Calculated properties

With r²SCAN, we obtain for the chromium boride Cr₃B₄ in #71 a formation energy from the elements of -0.38 eV atom⁻¹. When it is measured, the formation enthalpy is -281.2 kJ/mol (orthorhombic, 298 K). With r2SCAN+U, we obtain for NiFe₂(PO₄)₂ in #4 a formation energy from the elements of -2.10 eV atom⁻¹. With r²SCAN, we obtain for Ba3Si4 in P42/mnm a formation energy from the elements of -0.51 eV atom⁻¹. In the lab, Ba3Si4 (P42/mnm) shows a formation enthalpy of -355 kJ/mol (give or take 0.032, by Knudsen effusion). Calculations on La₃YbO₄Se₃ in #38 with r²SCAN yield a formation energy from the elements of -3.01 eV atom⁻¹. With r²SCAN, we obtain for the potassium barium plutonium oxide K₃Ba₂PuO₆ in #12 a formation energy from the elements of -2.52 eV atom⁻¹. Calculations on the lithium protactinium titanium selenide Li₃Pa₂TiSe₆ in #12 with r²SCAN yield a formation energy from the elements of -1.49 eV atom⁻¹. Calculations on the manganese phosphide Mn₂P in #62 with r²SCAN yield a formation energy from the elements of -0.55 eV atom⁻¹. Calculations on Ba2Ca3Sb4 in P21/c with r2SCAN+rVV10 yield a formation energy from the elements of -1.27 eV atom⁻¹. Calculations on the sodium mercury aluminum fluoride NaHg₂AlF₈ in #12 with r²SCAN yield a formation energy from the elements of -2.56 eV atom⁻¹. Calculations on KTl2TaSe4 in I-42m with r2SCAN+rVV10 yield a formation energy from the elements of -0.89 eV atom⁻¹. Calculations on Pd4GeSi3 in Pm with r²SCAN yield a formation energy from the elements of -0.48 eV atom⁻¹. Calculations on intermetallic PrFe₂Ga₈ in #55 with r²SCAN yield a formation energy from the elements of -0.28 eV atom⁻¹. With r2SCAN+rVV10, we obtain for the sodium bismuth indium telluride Na₂BiInTe₄ in #10 a formation energy from the elements of -0.66 eV atom⁻¹. Calculations on C₁₆H₁₃NO₃S in #2 with r2SCAN+rVV10 yield a formation energy from the elements of -0.14 eV atom⁻¹. With r²SCAN, we obtain for Ni3CrSe2S2 in Cmm2 a formation energy from the elements of -0.49 eV atom⁻¹. With r2SCAN+rVV10, we obtain for C₁₃H₁₆ClN₅O₃PtS in #2 a formation energy from the elements of -0.15 eV atom⁻¹.